Simulation summary

orthorhombic Cd<sub>2</sub>SnO<sub>4</sub> (0 1 0) surface, 14.9 Å thick film / LDA / electron affinity χ 5.8 eV
TiSi [Cmmm] / LDA (remark: doubtful: it includes the strain energy of another functional's geometry) / formation energy -0.6 eV per atom [experiment: TiSi (Pnma): formation enthalpy = -159 kJ/mol]
MnFe<sub>2</sub> (0 0 1) surface [Fmmm], 5.9 Å thick film / GGA-PBE / total magnetic moment per atom 1.8 Bohr magnetons per atom
alpha-SnO [P4/nmm] / PBE+D3 / average volume per atom 19 Å³ per atom [experiment: volume = 17.48 Å³/atom (diffraction)]
ordered W<sub>0.5</sub>Mo<sub>0.5</sub>Se<sub>0.5</sub>Te<sub>1.5</sub> [Pm] / PBE0@PBE / theoretical min. direct gap 1.967 eV
AuCd-type MoPt (0 0 1) surface, 4.9 Å thick film / GGA-PBEsol / DOS near E<sub>F</sub> (about ±0.2 eV) 0.914 states/eV per atom
AgAlS2 [P3m1], (11-20) surface, 12.2 Å film / PET-MAD-S 1.6 (machine-learned potential) / specific surface energy 0.4 J m⁻²
monoclinic CoGe (1 0 0) surface, 5.6 Å thick film / r²SCAN / DOS near E<sub>F</sub> (about ±0.2 eV) 0.706 states/eV per atom
Ti2CN [Pmmn], (010) surface, 6.4 Å film / GGA-PBE (remark: doubtful: it includes the strain energy of another functional's geometry) / specific surface energy 1.3 J m⁻²
NiFe, (101)-oriented slab, thickness ~10 Å, Pt replacing the outermost Fe atoms / GGA-PBEsol / mean nearest-neighbour distance 2.463 Å / height difference Δz between the highest and lowest atoms 8.343 Å
ordered MgS<sub>0.5</sub>Se<sub>0.5</sub> (11-20) surface [R3m], 10.1 Å thick film / HSE06@PBE / theoretical min. direct gap 3.946 eV
InI, (001)-oriented slab, thickness ~12 Å, Au replacing the outermost In atoms / RPBE+D3 / theoretical band gap E<sub>g</sub> 1.2 eV
β-Sn (1 0 0) surface, 11.7 Å thick film / GGA-PBEsol / mean nearest-neighbour distance 2.971 Å / distance between the top and bottom atomic planes of the slab 8.835 Å / smallest interatomic separation 2.971 Å
HfGe<sub>3</sub>Si<sub>2</sub>N<sub>8</sub> [Pm] / PET-OMat-S+D3(BJ) (machine-learned potential) / average volume per atom 13 Å³ per atom
cubic GaSb, neutral V<sub>Sb</sub>, supercell of 32 atoms, under antimony-rich conditions / r2SCAN+D4+SOC (remark: doubtful: it includes the strain energy of another functional's geometry) / defect formation enthalpy ΔH<sub>f</sub> 3.6 eV
Pt2Mo-type VNi2 [Immm], (001) surface, 11.3 Å film / GGA-PBE / DOS near E<sub>F</sub> (about ±0.2 eV) 1.200 states/eV per atom